Formula, Symmetry, System, Functional, Result, expt.
Mg₃MoN₃, "Cmcm, orthorhombic", biaxially strained by +1.6% in the (001) plane, DFT (r2SCAN), cell length a 8.533 Å; lattice parameter b 8.820 Å; c-axis lattice parameter 4.362 Å; ρ 4.267 g/cm^3; nearest-neighbor distance averaged over all atoms 2.041 Å; distance from magnesium to the closest atom in its first coordination shell 2.141 Å, -
purple plague (AuAl2), Fm-3m, -1% biaxial strain in the (111) plane, DFT (r2SCAN), cell length a 5.985 Å; ρ 7.778 g/cm^3; nearest-neighbor distance averaged over all atoms 2.588 Å; distance from gold to the closest atom in its first coordination shell 2.588 Å; longest Au bond length in the first coordination shell 2.603 Å; (111) out-of-plane strain 0.968 %, "unstrained AuAl2 (fcc, Fm-3m): density 7.71 g/cm³ (X-ray density from lattice constant); unstrained AuAl2 (fluorite, Fm-3m): a = 6 Å (298 K)"
Cs₂PdF₃Br, "Amm2, orthorhombic", -, hybrid DFT (HSE06), cell length a 4.169 Å; lattice parameter b 10.71 Å; c-axis lattice parameter 8.582 Å; ρ 4.413 g/cm^3; nearest-neighbor distance averaged over all atoms 2.349 Å; distance from palladium to the closest atom in its first coordination shell 1.970 Å, -
FeB-type manganese monoboride, -, biaxially strained by +1.5% in the (010) plane, DFT (r2SCAN), cell length a 5.570 Å; lattice parameter b 2.933 Å; c-axis lattice parameter 4.171 Å; ρ 6.411 g/cm^3; nearest-neighbor distance averaged over all atoms 1.981 Å; distance from boron to the closest atom in its first coordination shell 1.795 Å, "MnB (Pnma): a = 5.563, b = 2.977, c = 4.147 Å (300 K, diffraction, on the paper's own axes); unstrained MnB (orthorhombic, Pnma): density 6.45 g/cm³"
V₃Rh₂Pt, "P4/mmm, tetragonal", -, DFT (r2SCAN), cell length a 2.704 Å; c-axis lattice parameter 11.16 Å; ρ 11.26 g/cm^3; nearest-neighbor distance averaged over all atoms 2.651 Å, -
Sr3C, Cmme, at 1.5 GPa, DFT (r2SCAN), cell length a 6.668 Å; lattice parameter b 21.10 Å; c-axis lattice parameter 3.814 Å; ρ 3.402 g/cm^3; nearest-neighbor distance averaged over all atoms 2.895 Å; distance from strontium to the closest atom in its first coordination shell 2.597 Å, -
WAl₈, "I4/mmm, tetragonal", biaxially strained by -1% in the (001) plane, DFT (r2SCAN), cell length a 8.606 Å; c-axis lattice parameter 3.751 Å; ρ 4.778 g/cm^3; nearest-neighbor distance averaged over all atoms 2.725 Å; distance from tungsten to the closest atom in its first coordination shell 2.721 Å; longest W bond length in the first coordination shell 2.807 Å, -
K2NiF4-type Sr₂MoO₄, -, +2% [001] uniaxial strain, DFT (r2SCAN), cell length a 3.882 Å; c-axis lattice parameter 13.22 Å; ρ 5.585 g/cm^3; nearest-neighbor distance averaged over all atoms 2.155 Å; distance from molybdenum to the closest atom in its first coordination shell 1.941 Å; longest Mo bond length in the first coordination shell 2.144 Å, "unstrained Sr2MoO4 (I4/mmm): a = 3.918, c = 12.854 Å (powder X-ray diffraction)"